Computed values

According to PET-OMAD-S+D3(BJ) (machine-learned potential), acetonitrile in P21/c, No. 14 (at p = 3 GPa) has an average volume per atom of 7.9 Å^3/atom. In experiments on C2H3N (P21/c) at ambient pressure, the volume is 9.72 Å³/atom (293 K, diffraction). At the r2SCAN level, Al8N4AsP3 in Cm, No. 8 (ε_[010] = +2.25%, uniaxial) shows an average volume per atom of 15.0 Å^3/atom. According to MS0, MgYRh2Ge2 in P-3m1, No. 164 has an average volume per atom of 17.3 Å^3/atom. According to HSE06+D3(BJ), C20H14N2S6 in P21/c, No. 14 (at p = 3 GPa) has an average volume per atom of 10.0 Å^3/atom. Experimentally, C20H14N2S6 (P21/c) at ambient pressure has a volume of 12.11 Å³/atom (271 K, diffraction). At the PET-MAD-S 1.6 (machine-learned potential) level, Ir2Ni2Ge3Si in Pm, No. 6 ((010)-plane biaxial strain: +1.5%) shows an average volume per atom of 14.5 Å^3/atom. At the PET-OMAD-S (machine-learned potential) level, TiNb3S6Se2 in R-3m, No. 166 shows an average volume per atom of 19.1 Å^3/atom. At the HSE06 level, AuTlI4 in C2/m, No. 12 (at p = 1 GPa) shows an average volume per atom of 39.6 Å^3/atom. At the PBEsol level, Y2Pd2O5 in P42/m, No. 84 shows an average volume per atom of 12.2 Å^3/atom. According to PBEsol, Cr2TiTe2Se2 in Cm, No. 8 (ε_[100] = -1.5%, uniaxial) has an average volume per atom of 20.8 Å^3/atom. At the r²SCAN+D3(BJ) level, Pt3ZrTeSe7 in P3m1, No. 156 (ε_[11-20] = -3%, uniaxial) shows an average volume per atom of 22.7 Å^3/atom. According to SOGGA, α-NbPt3 has an average volume per atom of 15.2 Å^3/atom. Measurements on NbPt3 (P21/m) find a volume of 15.35 Å³/atom (diffraction). At the r²SCAN+D3(BJ) level, C9H7N3OTe in P-1 shows an average volume per atom of 11.0 Å^3/atom. According to HSE06, In4Al2P3Sb2As in R3, No. 146 ((10-10)-plane biaxial strain: -1.5%) has an average volume per atom of 26.5 Å^3/atom. According to MACE-MPA-0 (machine-learned potential), RbCuFeTe2 in I-4m2, No. 119 (remark: not the ground state) has an average volume per atom of 28.4 Å^3/atom. At the HSE06 level, YCu3B2 in P6/mmm, No. 191 shows an average volume per atom of 12.0 Å^3/atom. At the PBEsol level, YAuPb in P63/mmc, No. 194 shows an average volume per atom of 23.5 Å^3/atom. Experiment gives YAuPb (F-43m) a volume of 25.39 Å³/atom (diffraction). At the MACE-MPA-0 (machine-learned potential) level, NbW in Cmmm, No. 65 shows an average volume per atom of 17.0 Å^3/atom. According to PBEsol, Ge2SnTe4 in C2/m, No. 12 ((001)-plane biaxial strain: -2.4%) has an average volume per atom of 28.3 Å^3/atom. According to HSE06, Ni6Pd2Sn3Sb in Pmm2 (-0.5% uniaxial strain along [001]) has an average volume per atom of 16.0 Å^3/atom. At the PBEsol level, RhGe4 in P3121 shows an average volume per atom of 17.2 Å^3/atom. At the rev-vdW-DF2 level, ZrTa2SnSe8 in P2/m (+2% uniaxial strain along [010]) shows an average volume per atom of 24.7 Å^3/atom. According to PBEsol, Sr2TeSeV4O16 in C2/m, No. 12 (at p = 4.5 GPa) has an average volume per atom of 13.6 Å^3/atom. At the PBEsol level, Pt5LiAg2 in I4/mmm, No. 139 ((001)-plane biaxial strain: +1.5%) shows an average volume per atom of 15.1 Å^3/atom. At the r2SCAN level, Pb3Si3N8 in P-6, No. 174 ((0001)-plane biaxial strain: +1.6%) shows an average volume per atom of 14.2 Å^3/atom. At the PET-OMAD-S (machine-learned potential) level, Be3N2 in P63/mmc (-1.5% biaxial strain in the (0001) plane) shows an average volume per atom of 6.6 Å^3/atom. As measured, unstrained Be3N2 (Ia-3) has a volume of 6.75 Å³/atom (diffraction). At the PBEsol level, CoPt in Pnma, No. 62 shows an average volume per atom of 13.0 Å^3/atom. When CoPt (P4/mmm) is measured, the volume is 13.34 Å³/atom (diffraction). According to PBEsol, Mg2C3 in Pnnm (-1% biaxial strain in the (001) plane) has an average volume per atom of 12.3 Å^3/atom. According to r2SCAN, PtNi7B4 in Cmm2, No. 35 has an average volume per atom of 9.0 Å^3/atom. According to PBEsol, Sc2Y2GaN5 in R-3m, No. 166 has an average volume per atom of 12.0 Å^3/atom. According to PBEsol, Co3CuAl4 in P4/mmm, No. 123 (ε_[100] = +2.4%, uniaxial) has an average volume per atom of 11.7 Å^3/atom. At the HISS level, Y2Pd3ZnSi4 in P-4m2, No. 115 shows an average volume per atom of 16.9 Å^3/atom. According to r2SCAN, Mn4P3 in C2/m (at 6 GPa) has an average volume per atom of 12.1 Å^3/atom.